r²SCAN+U run on CoO5S (#15) finished: mean-field ordering temperature = 145 K, ΘCW = -76 K, bandwidth of the spin-wave dispersion = 33 meV, fastest spin-wave speed = 15 km/s
r2SCAN meta-GGA run on FePdRh2 (#166) finished: magnetization M = 1.06 μ_B/atom
r²SCAN+rVV10 run on Y3AsTe3 (P63/m) finished: stiffness coefficient c11 = 57.1 GPa, stiffness coefficient c12 = 20.1 GPa, stiffness coefficient c13 = 18.1 GPa, stiffness coefficient c33 = 87.7 GPa, stiffness coefficient c44 = 18.9 GPa
r²SCAN+U run on CrDyO4 (#98) finished: site-averaged Cr spin moment (incl. induced contributions) = 1 Bohr magnetons
r2SCAN meta-GGA run on MgPd2Zn2Ga2 (R-3m) finished: EFG Vzz (Mg) = 0.19 ×10²¹ V/m², EFG asymmetry (Mg) = 0.00, Mg quadrupolar coupling constant CQ (absolute value) = 0.897 MHz, highest Mg NQR frequency = 0.269 MHz, EFG Vzz (Pd) = 2.82 ×10²¹ V/m², EFG asymmetry (Pd) = 0.00
r2SCAN meta-GGA run on AgLa4 (#139) finished: EFG Vzz (Ag) = -4.50 ×10²¹ V/m², EFG asymmetry (Ag) = 0.00
r2SCAN meta-GGA run on SbSc (#221) finished: ΔEf = -0.67 eV atom⁻¹; vs experimental value: SbSc (Fm-3m): formation enthalpy -224 kJ/mol, or -1.161 eV/atom (298 K, direct synthesis calorimetry)
r2SCAN meta-GGA run on Ca4RhAu2 (R-3m) finished: volume per atom = 25.4 Å³ per atom
r2SCAN meta-GGA run on Mo4Na5O16Y (#88) finished: hull distance = 0.0 meV per atom, atomization energy per atom = 5.40 eV atom⁻¹, volumetric mass density = 3.82 g cm⁻³
r²SCAN+rVV10 run on RbSe6Th2 (#71) finished: EFG Vzz (Rb) = -2.13 ×10²¹ V/m², EFG asymmetry (Rb) = 0.61, Rb quadrupolar coupling constant CQ (absolute value) = 6.87 MHz, highest Rb NQR frequency = 3.64 MHz, EFG Vzz (Th) = 12.2 ×10²¹ V/m², EFG asymmetry (Th) = 0.20
r2SCAN meta-GGA run on BiNbNiSe3 (#11) finished: volume per atom = 24.3 Å³ per atom
r2SCAN meta-GGA run on As2KO6Rb (#15) finished: ΔEf = -1.66 eV atom⁻¹
HSE06 hybrid DFT run on NaCl-type BrLi finished: calculated E_gap = 6.21 eV; vs experimental value: band gap 7.6 eV
r2SCAN meta-GGA run on InGa7N8 (Cm) finished: electron DOS mass mde = 0.17 mₑ, effective conduction band density of states (300 K) = 1.7e+18 cm^-3, CB1–CB2 separation = 2.46 eV, hole eff. mass = 1.6 mₑ, DOS effective mass m*_DOS (holes) = 2.4 mₑ, 300 K effective density of valence-band states NV = 9.3e+19 cm^-3
r2SCAN meta-GGA run on CGa6Hf10 (#162) finished: Bader partial charge averaged over Hf sites = 1.25 e, Bader partial charge averaged over Ga sites = -1.70 e, Bader partial charge averaged over C sites = -2.27 e
r2SCAN meta-GGA run on SrPd2Al2 (P4/nmm) finished: 4d-projected local density of states at the Fermi level per eV per strontium atom = 0.48, 4d-projected local density of states at the Fermi level per eV per palladium atom = 0.21, 3p-projected local density of states at the Fermi level per eV per aluminum atom = 0.59
r²SCAN+rVV10 shifted to the HSE06 gap run on K2SrTe4U (#10) finished: index of refraction at 589 nm for light polarized 28° from the c-axis = 2.38, refractive index n along [010] at λ = 589 nm = 2.64, refractive index at 589 nm for light polarized at 10° to a = 2.75
r²SCAN+rVV10 run on C10H18N2O2 (#2) finished: ΔEf = -0.16 eV atom⁻¹
r2SCAN meta-GGA run on Al8Ni (#139) finished: Bader partial charge averaged over Ni sites = -1.30 e, Bader partial charge averaged over Al sites = 0.16 e
r²SCAN+rVV10 run on AsKPd (#12) finished: volume per atom = 25.1 Å³ per atom
r²SCAN+rVV10 run on C12H18MoN6O3 (#148) finished: Pugh's ductility index (B/G) = 2.41, compressional wave velocity = 3.76 km/s, S-wave velocity VS = 1.94 km/s, mean sound velocity vm = 2.18 km/s, T_Debye = 314 K, minimum lattice thermal conductivity κ_min = 1.0 W/m-K
r2SCAN meta-GGA run on Pt6AlGe (P4/mmm) (remark: metallic, and in good metals electrons carry most of the heat) finished: Pugh's ductility index (B/G) = 3.04, compressional wave velocity = 4.41 km/s, S-wave velocity VS = 2.11 km/s, mean sound velocity vm = 2.37 km/s, T_Debye = 287 K, minimum lattice thermal conductivity κ_min = 0.79 W/m-K
r2SCAN meta-GGA run on F6GeSr (#166) finished: ΔEf = -3.33 eV atom⁻¹
r2SCAN meta-GGA run on Ge2Ni3Pt (#99) finished: calculated E_gap = 0.00 eV